DFT results

[r2SCAN] monoclinic CoMnSe₂ in Cm, monoclinic: net magnetization = 0.50 μ_B/atom
[r2SCAN] Na2CrO4 in P-3m1: volume = 13.6 Å3/atom [experiment: Na2CrO4 (Cmcm): volume 13.84 Å³/atom (diffraction)]